First-principles data

| Crystal | Space group | Case | lab value | Functional | Remark | Result |
|---|---|---|---|---|---|---|
| HgZn5S3Se3 | P3m1 | Sb-for-S substitution (Sb(S)) (next to 3 Hg and 1 Zn), 1-in-9 replacement | - | PBE | - | a-axis length 4.016 Å; unit cell dimension c 20.08 Å; ⟨d⟩ from the doped site to its 4 NNs 2.675 Å; volume change per atom 1.794 % |
| SnSiO4(100) | P-421m | 4.5 Å thick | - | HSE06@PBE | - | ionization potential 9.33 eV |
| 3R-GaSe | - | 2D sheet, N = 2 layers | GaSe (phase not stated): electron affinity 3.35 eV | PBE0@PBE | - | electron affinity (EA) 3.35 eV |
| Pb5Se4Te | C2/m | (110) surface, 8.2 Å film | - | HSE06@PBE | - | ionization potential 4.89 eV |
| cuprite (Cu2O) | - | - | formation enthalpy -169 kJ/mol (298 K) | PBEsol | - | formation enthalpy -0.38 eV/atom |
| CdSnSiGeO7 | P1 | - | - | PBE | doubtful: it includes the strain energy of another functional's geometry | formation enthalpy -1.80 eV/atom |
| Ga2AlAs3 | - | (11-20) surface slab, t_film ≈ 8 Å, surface ∥ parent {110}_cubic, outermost As → Sb | - | HSE06@PBE | - | electron affinity (EA) 3.79 eV |
| NaAlSi2O6 jadeite | - | neutral vacant Al site (Va(Al)), cell size N_atoms = 40 | - | RPBE | - | net spin magnetisation per cell 3 μ_B; largest atomic spin magnetic moment 0.454 μ_B |
| NiPt | - | (110) surface slab, parent-cubic {100} orientation, with a thickness of about 8 Å | - | LDA | - | density of states within about 0.2 eV of the Fermi energy 1.769 states/eV per atom; spin polarization around the Fermi energy -33.58 %; largest atomic spin magnetic moment 0.665 μ_B |
| RuRh(11-20) | R-3m | 8.0 Å thick | - | PW91 | - | workfunction 4.41 eV |
| TiSiC2(11-20) | P63mc | 4.8 Å thick | - | PBE | - | average nearest-neighbor distance ⟨d_NN⟩ 1.873 Å; slab thickness d between the centres of the outermost atoms 3.308 Å; minimum distance between any two atoms 1.792 Å |
| B2 ZrRu | - | neutral vacant Ru site (Va(Ru)), supercell of 32 atoms, under zirconium-rich conditions | - | r²SCAN | - | defect formation enthalpy ΔH_f 0.66 eV |
| ZrSi2N4 | Imma | - | - | PBEsol | - | formation enthalpy -0.95 eV/atom |
| InAlN2 | Pmn21 | - | - | LDA | doubtful: it includes the strain energy of another functional's geometry | formation enthalpy -1.05 eV/atom |
| SrLa | P-6m2 | - | - | SevenNet-0 (machine-learned potential) | - | volume per atom 44.6 Å³ per atom |
| orthorhombic Bi2Se3 | Pnma | (001) surface, 5.7 Å film | bulk Bi2Se3 (tetradymite, R-3m): band gap 0.27 eV (298 K) | HSE06@PBE | - | theoretical E_g (direct) 1.437 eV |
| Ga5As3Sb2 | Cm | neutral vacant As site (Va(As)) (site 3 of 3), 30-atom simulation cell, with respect to the elemental phases | - | PBEsol | doubtful | defect formation enthalpy ΔH_f 2.33 eV |
| CaAlAs | P3m1 | neutral Al vacancy, 27-atom cell | - | PBEsol | - | density of states within about 0.4 eV of the Fermi energy 0.177 states/eV per atom |
| GaAlN2(11-20) | P3m1 | 6.3 Å thick | - | HSE06@PBE | - | theoretical band gap 3.53 eV |
| Zr4Al2CN | P-3m1 | P substituting for C, 1 in 4 | - | PBEsol | - | density of states within about 0.4 eV of the Fermi energy 0.391 states/eV per atom |
| Ru2Pt | R32 | Ni-for-Pt substitution (Ni(Pt)), 12.5% Ni substitution | - | PBEsol | - | density of states within about 0.4 eV of the Fermi energy 1.116 states/eV per atom |
| CoNiSi4 | P4/mmm | Fe substituting for Ni, 1 in 4 | - | PBE | - | a-axis length 3.801 Å; unit cell dimension c 5.379 Å; ⟨d⟩ from the doped site to its 8 NNs 2.309 Å; volume change per atom -0.264 % |
| rock-salt HfN | - | - | shear modulus 202 GPa (cubic), Young's modulus 411 GPa (rock salt), C11 679 GPa (rock salt), C12 119 GPa (295 K, neutron scattering), C44 150 GPa (rock salt) | PBE | - | density of states within about 0.4 eV of the Fermi energy 0.316 states/eV per atom; VRH shear modulus G 153.2 GPa; Hill Young's modulus E_H 385.2 GPa; elastic stiffness coefficient c11 571.3 GPa; elastic stiffness coefficient c12 111.4 GPa; elastic stiffness coefficient c44 116.0 GPa |
| Pt4GeSi | Cmmm | neutral Si-on-Ge antisite (Si(Ge)), 24-atom simulation cell, with respect to the elemental phases | - | r²SCAN | - | defect formation enthalpy ΔH_f -1.04 eV |
| ScInAl2N4 | P2/m | - | - | PBEsol | - | a-axis length 5.247 Å; lattice parameter b 3.058 Å; unit cell dimension c 5.321 Å |
| CaAg4Bi2 | R-3m | - | - | PBE | - | formation enthalpy -0.19 eV/atom |
| monoclinic AlNbO4(100) | C2/m | 11.6 Å thick | - | PBE | doubtful: it includes the strain energy of another functional's geometry | specific surface energy 1.33 J m-2 |
| ZrTa2C3(001) | Immm | 9.6 Å thick | - | AM05 | - | workfunction 4.09 eV |
| SnGeSi(11-20) | P3m1 | slab thickness 6.2 Å, H-passivated | - | PBE | - | electron affinity (EA) 3.20 eV |
| NiCuAl2 | P4/mmm | (110) surface, 8.2 Å film | - | WC | doubtful: it includes the strain energy of another functional's geometry | specific surface energy 1.44 J m-2 |
| Nb4C4N | Cm | - | - | PBE | - | density of states within about 0.4 eV of the Fermi energy 0.316 states/eV per atom; ΔE_mix vs. I4/m Nb4N5 and I4/m Nb4C5 -11.19 meV atom⁻¹ |
| BiSb3Se2Te4 | Pm | 2D sheet, N = 2 layers | - | PBE+D3(BJ) | doubtful | ionization potential 4.55 eV |